Simulation summary

| Crystal | Symmetry | System | Method | Remark | Result | measured |
|---|---|---|---|---|---|---|
| CoNa₆Se₄ | P6₃mc | neutral missing Se atom (7-fold site), 44-atom cell | AM05 | doubtful: the moment doesn't fit the electron count, so bands are partly filled on this k-mesh | calculated energy of the lowest unoccupied state relative to the highest occupied state 0.000 eV | - |
| IrRb₄O₄ | C2/m | neutral O interstitial, 36-atom cell, from the pure elements | SevenNet-l3i5 (machine-learned potential) | - | E_form -0.85 eV | - |
| Mo₄Ti₃ZrGe₄ | Pm | - | PBEsol | - | V/N 15.9 Å³/atom | - |
| Rh₂NdP₂(100) | P4/nmm | 4.1 Å film | PBEsol+SOC | - | net magnetization 0.68 μB/atom | - |
| CdCuCsSe₂ | Cmme | - | PBEsol | - | incompressibility 20 GPa | - |
| Tl2MnSnCl6 | R-3 | (11-20) surface, 11.1 Å film | BEEF-vdW | not the ground state | conduction band minimum below the vacuum level 3.94 eV | - |
| SnTa₂HfSe₈ | P2/m | two-dimensional structure, 2 layers | HSE06+D3(BJ) | - | mean density of states in a window of roughly ±0.2 eV centred on EF 0.191 states/eV per atom | - |
| NiCoZr₂(010) | P2₁/m | 4.0 Å film | r²SCAN | - | calculated band gap 0.00 eV | - |
| CsC₂N₅ | C2/c | substitutional Ge impurity at the C site (2-fold site), 1 in 8 | r²SCAN | - | energy of substitution 3.46 eV | - |
| GeP | R-3m | sheet, 1 layer | HSE06+D3(BJ) | - | calculated smallest direct gap 2.965 eV | bulk GeP (C2/m): band gap = 0.9 eV |
| WVNbTa | F4̄3m | - | r²SCAN | - | mean density of states in a window of roughly ±0.2 eV centred on EF 1.228 states/eV per atom; average Fermi velocity 5.153 10⁵ m/s | - |
| Rh₂NbCa(110) | P4/mmm | 8.9 Å film | HSE06 | - | work function Φ 3.63 eV | - |
| Pt4SSe7 | P3m1 | Sb substituting for Pt (site 4 of 4), 1 in 12 | r2SCAN+SOC | doubtful: it includes the strain energy of another functional's geometry | energy of substitution 1.00 eV | - |
| ordered ScP₀.₅As₀.₅ | P6₃/mmc | neutral missing Sc atom, 32-atom cell | BEEF-vdW | - | mean density of states in a window of roughly ±0.4 eV centred on EF 0.306 states/eV per atom | - |
| Sc4BiAs2 | P21/m | Sn substituting for Bi, 1 in 4 | HSE03 | - | mean density of states in a window of roughly ±0.4 eV centred on EF 0.482 states/eV per atom | - |
| SnAlPt₅ | P4/mmm | - | v2-sregTM | - | mean density of states in a window of roughly ±0.4 eV centred on EF 0.496 states/eV per atom | - |
| Ga₃ZnCa(100) | I4mm | 4.1 Å film | r2SCAN+SOC | - | surface energy 0.91 J m-2 | - |
| ordered GeS₀.₅Te₀.₅(110) | P2₁/m | 6.6 Å film | LDA | - | ionization energy 5.22 eV | - |
| La2O3 | Pnma | - | WC | - | calculated band gap 2.38 eV | La2O3 (P-3m1): band gap = 6.0 eV (approximate) |
| dimagnesium silicate | P3̄m1 | substitutional Nb impurity at the Mg site (site 2 of 2), 1 in 12 | HLE17 | - | calculated largest energy gap near the Fermi level 3.646 eV; calculated energy of the lowest unoccupied state relative to the highest occupied state 1.849 eV | undoped Mg2SiO4 (forsterite, Pnma): band gap = 8.8 eV (298 K, approximate value) |
| NiCoGe₂(010) | Pmn2₁ | 15.9 Å film | r²SCAN | - | mean density of states in a window of roughly ±0.2 eV centred on EF 0.585 states/eV per atom | - |
| AlPt₂Ti | P4/mmm | neutral missing Ti atom, under -1% of biaxial strain in the (001) plane, 48-atom cell | PBEsol | - | mean density of states in a window of roughly ±0.4 eV centred on EF 0.631 states/eV per atom | - |
| rock-salt CrN | Fm-3m | (001) surface, 18.2 Å film | r2SCAN+rVV10 | not the ground state | net magnetization 1.47 μB/atom | - |
| MgAuF5 | P-1 | neutral Au vacancy, 28-atom cell | PBEsol | - | total magnetic moment per cell 1 μB; largest on-site spin moment 0.521 μB | - |